| crystal | space group | case | measured | functional | remark | result |
|---|---|---|---|---|---|---|
| KO₃Cl | Pnma | +4.5% shear strain between [001] and [100] | - | GLLB-SC | doubtful | CBM effective mass 3.26 m_0 |
| SiGe | R3m | +2.4% biaxial strain in the (0001) plane, other dimensions held | Si0.5Ge0.5 (diamond-type random alloy, Fd-3m): highest zone-centre phonon = 490 cm⁻¹ (film, 300 K, Raman scattering) | PBE | without LO-TO splitting | top zone-centre optical mode 422 cm^-1 |